{"formula": "TiPdGe", "sg": "P-6m2, No. 187", "xc": "HSE06", "volume per atom [Å³/atom]": 15, "measured": "TiPdGe (P-62m): volume = 15.52 Å³/atom (293 K, diffraction)"}
{"formula": "Ba4Pt", "sg": "Pm-3m, No. 221", "xc": "PBEsol", "volume per atom [Å³/atom]": 48}
{"formula": "Ba2GaFe3O8", "sg": "P3, No. 143", "xc": "MACE-MPA-0+D3(BJ) (machine-learned potential)", "remark": "not the ground state", "volume per atom [Å³/atom]": 17}
{"formula": "ordered Cd0.4Zn0.6Se0.6Te0.4", "sg": "Cm, No. 8", "xc": "PET-OMAD-S+D3(BJ) (machine-learned potential)", "volume per atom [Å³/atom]": 26}
{"formula": "NaLi2LuP2", "sg": "P-3m1", "xc": "PBEsol", "volume per atom [Å³/atom]": 17}
{"formula": "ordered Sn0.5Ge0.5Se0.125S0.125Te0.75", "sg": "Pm, No. 6", "case": "ε_biax = -1% in the (001) plane", "xc": "PET-OMAD-S (machine-learned potential)", "volume per atom [Å³/atom]": 27}
{"formula": "Mn2Ga2S5", "sg": "P-3m1, No. 164", "case": "ferromagnetic (11-20) planes stacked antiferromagnetically", "xc": "r²SCAN+rVV10", "volume per atom [Å³/atom]": 20}
{"formula": "C10H6Se2", "sg": "P-1", "case": "at 0.5 GPa", "xc": "r²SCAN+D3(BJ)", "volume per atom [Å³/atom]": 11, "measured": "C10H6Se2 (P-1) at ambient pressure: volume = 12.25 Å³/atom (298 K, diffraction)"}